Task: estimate the r2SCAN linear response, mean field result for CrPaTcO<sub>6</sub> (P312) (transition: Néel).
Answer: mean-field Néel temperature T_N from linear-response theory 322 K

Task: estimate the r2SCAN result for Na<sub>2</sub>SnGe<sub>2</sub>O<sub>7</sub> (P-1).
Answer: calculated smallest direct band-gap energy E<sub>g</sub>,dir 3.45 eV

Q: What does PBE give for 10H-SiC (P3m1)?
A: The calculated energy band gap is 0.32 eV.
When SiC (4H, P63mc) is measured, the band gap is 3.2 eV (scanning tunnelling spectroscopy).

Task: estimate the r2SCAN result for WGeP (C2/m).
Answer: formation energy per atom -0.16 eV per atom

Task: estimate the r2SCAN+rVV10 result for BaPo (Fm-3m).
Answer: mass density 6.30 g/cm³, formation energy with respect to competing phases -278 meV/atom and cohesive energy (E<sub>coh</sub>) 4.20 eV per atom
In experiments on BaPo (Fm-3m), the density is 6.3 g/cm³ (halite type).

Q: What does r2SCAN give for Mg<sub>3</sub>CuAu<sub>2</sub>Al<sub>3</sub> (P-62m)?
A: The compression modulus is 73 GPa.

Task: estimate the the RPA on the volume (on PBEsol's orbitals) result for NaZnPSe<sub>4</sub> (I-4).
Answer: V<sub>0</sub> (RPA) 27.30 A^3/atom

Q: What does r2SCAN give for GdTaB<sub>4</sub> (P6/mmm)?
A: The mass density is 10.09 g/cm³, the cohesive energy (E<sub>coh</sub>) is 6.87 eV per atom and the N(E<sub>F</sub>) is 0.13 per eV per atom.

Q: What does r2SCAN give for Ti<sub>2</sub>Ta<sub>3</sub>P<sub>3</sub> (P6<sub>3</sub>/mcm)?
A: The mass density is 10.43 g/cm³, the formation energy with respect to competing phases is 82 meV/atom, the cohesive energy (E<sub>coh</sub>) is 6.37 eV per atom and the N(E<sub>F</sub>) is 0.50 per eV per atom.

Task: estimate the r2SCAN+rVV10 result for Sr3I2Cl4 (R-3m).
Answer: formation energy per atom -2.59 eV per atom

Task: estimate the r2SCAN result for K<sub>3</sub>Mn<sub>2</sub>P<sub>2</sub>F (I4/mmm).
Answer: mass density 2.81 g/cm³, formation energy with respect to competing phases 33 meV/atom and cohesive energy (E<sub>coh</sub>) 3.30 eV per atom

Task: estimate the r2SCAN+U result for AgMn<sub>2</sub>O<sub>4</sub> (Imma).
Answer: calculated energy band gap 0.22 eV

Q: What does r2SCAN+U give for LiNiScV<sub>2</sub>O<sub>8</sub> (Cm)?
A: The maximum on-site magnetic moment is 1.69 μ_B, the saturation magnetic polarisation J<sub>s</sub> is 0.00 T and the energetic preference for ferromagnetism over the lowest-lying alternative ordering is -1 meV per magnetic atom.

Task: estimate the r2SCAN+rVV10 result for Na<sub>2</sub>Y<sub>2</sub>Sb<sub>2</sub>O (I4/mmm).
Answer: formation energy per atom -1.56 eV per atom

Q: What does r2SCAN+U give for Ra<sub>2</sub>MnSiO<sub>6</sub> (Pmc2<sub>1</sub>)?
A: The volume per atom is 16.1 A^3/atom.

Q: What does r2SCAN give for La2CoSn4 (Amm2)?
A: The mass density is 7.25 g/cm³, the formation energy with respect to competing phases is 6 meV/atom, the cohesive energy (E<sub>coh</sub>) is 4.28 eV per atom and the N(E<sub>F</sub>) is 0.40 per eV per atom.